formula  space group  method  result  expt.
Ba2NiWO6 (barium nickel tungstate)  Fm-3m, cubic  PBE  unit-cell edge length a 8.128 angstrom  a = 8.067 Å (powder XRD)
NaCeP2Se6  P21/c  r2SCAN  unit-cell edge length a 12.266 angstrom; b lattice parameter 7.757 angstrom; unit-cell parameter c 11.759 angstrom; β 111.67 degrees  -
La2O2(SO4) (lanthanum oxysulfate)  C2/c, monoclinic  PBE0  unit-cell edge length a 14.398 angstrom; b lattice parameter 4.287 angstrom; unit-cell parameter c 8.389 angstrom; β 107.09 degrees  a = 14.349, b = 4.285, c = 8.386 Å (powder, neutron and X-ray diffraction, on the paper's own axes)
AuSe (gold monoselenide)  C2/m, monoclinic  PBEsol  unit-cell edge length a 7.886 angstrom; b lattice parameter 3.728 angstrom; unit-cell parameter c 6.427 angstrom; β 109.23 degrees  a = 8.363 Å (powder X-ray diffraction, on the paper's own axes)
Ni12LaB6  Cmc2_1, orthorhombic  HSEsol  unit-cell edge length a 9.436 angstrom; b lattice parameter 7.280 angstrom; unit-cell parameter c 10.895 angstrom  a = 9.598, b = 7.414, c = 11.075 Å (diffraction, on the paper's own axes)
CrF3 (chromium(III) fluoride)  R-3c, rhombohedral  optB88-vdW  unit-cell edge length a 4.911 angstrom; unit-cell parameter c 13.345 angstrom  a = 4.98, c = 13.22 Å (trigonal)
magnesite (MgCO3)  R-3c  revTPSS  unit-cell edge length a 4.658 angstrom; unit-cell parameter c 15.007 angstrom  a = 4.628, c = 15.055 Å (calcite-type rhombohedral, 300 K, hexagonal setting, energy-dispersive powder XRD)
antifluorite Mg2Sn  Fm-3m  PBE+D3  unit-cell edge length a 6.712 angstrom  a = 6.76 Å (cF12)
α-zirconium  -  revTPSS  unit-cell edge length a 3.207 angstrom; unit-cell parameter c 5.136 angstrom  a = 3.23, c = 5.15 Å (α, hcp, phase stable below 840 C)
Lu7CsSe11  Cmce, orthorhombic  BEEF-vdW  unit-cell edge length a 16.189 angstrom; b lattice parameter 14.077 angstrom; unit-cell parameter c 19.809 angstrom  a = 15.849, b = 13.858, c = 19.509 Å (293 K, diffraction, on the paper's own axes)
LiGaO2  Pna21  r²SCAN0  unit-cell edge length a 5.367 angstrom; b lattice parameter 6.311 angstrom; unit-cell parameter c 4.971 angstrom  a = 5.406, b = 6.38, c = 5.013 Å (beta, orthorhombic, Pna2_1 setting, X-ray powder diffraction, on the paper's own axes)
A15 IrCr3  -  BLYP  unit-cell edge length a 4.741 angstrom  a = 4.681 Å (298 K, powder X-ray diffractometry)
hambergite (Be2BO4H)  -  HSE06+D3  unit-cell edge length a 4.407 angstrom; b lattice parameter 9.691 angstrom; unit-cell parameter c 12.031 angstrom  a = 4.436, b = 9.654, c = 12.347 Å (diffraction, on the paper's own axes)
orthorhombic lithium thiogallate  -  r²SCAN+rVV10  unit-cell edge length a 6.503 angstrom; b lattice parameter 7.829 angstrom; unit-cell parameter c 6.217 angstrom  a = 6.516, b = 7.864, c = 6.221 Å (powder X-ray diffraction, on the paper's own axes)
Heusler Ni2VSn  Fm-3m  vdW-DF3-opt2  unit-cell edge length a 6.006 angstrom  a = 6.035 Å (diffraction)
In(OH)3  R-3  revPBE+D3  unit-cell edge length a 11.365 angstrom; unit-cell parameter c 6.889 angstrom  -